Simulation summary

ScCo [Cmcm], in the YCo lattice
functional: r2SCAN
⟨dNN⟩: 2.531 Å
mean distance d_avg of the 7 nearest atoms from the Sc site: 2.940 Å

Ru2Pt2Ni5 [C2/m]
functional: r2SCAN-L
density of electronic states g(E) within roughly 0.2 eV on either side of the Fermi level: 1.501 states/eV per atom
spin polarization near the Fermi level: -11.19 %
maximum spin magnetic moment on a single atom: 0.627 μB

FeNi3Si2 [P-6m2]
functional: PBEsol
V/N: 10.7 A^3/atom

Sr3WS6 [C2/m]
functional: r2SCAN
d_avg (S site to first-shell neighbours): 2.388 Å

Sc4NiPt2Co [R-3m]
functional: r2SCAN
volumetric mass density: 8.582 g cm⁻³
⟨dNN⟩: 2.770 Å
lattice parameter along the a axis: 4.548 Å
unit-cell edge length c: 22.28 Å
mean distance d_avg of the 8 nearest atoms from the Co site: 2.778 Å

Mo3Au2 [I4/mmm]
functional: r2SCAN
calculated electronic band gap: 0.00 eV

Pb2Cr3As2O2 [I-4m2], -3% (001) biaxial strain, out-of-plane dimension fixed
functional: PBEsol+DMFT
largest local d moment surviving at long times in the paramagnet: 3.617 μB
largest instantaneous d-shell magnetic moment: 3.730 μB

lead metavanadate [Pmma]
functional: M08-SO
calculated smallest direct gap: 4.121 eV
experiment: PbV2O6 (Pnma): band gap = 2.6 eV